Compound; Symmetry; Method; Computed band gap [eV]; experiment
KBa2Ta2VO9; P-3m1; HSE06; 2.19; -
sodium calcium antimonide NaCa11Sb6; P4/nmm; HSE06; 0.00; -
strontium indium tantalum oxide Sr2InTaO6; P2_1/c; DD-r2SCANH with spin-orbit coupling; 6.92; band gap 3.84 eV (powder, diffuse reflectance)
La2B4O9; P-1; HSE06; 6.94; -
titanium aluminum silicide Ti4Al3Si5; Amm2; r2SCAN; 0.00; -
Zr2GeTe2; P-3c1; HSE06; 0.00; -
Li4GeSe4; Pnma; HSE06; 2.57; -
CdGe2O5; Pbam; HSE06; 3.74; -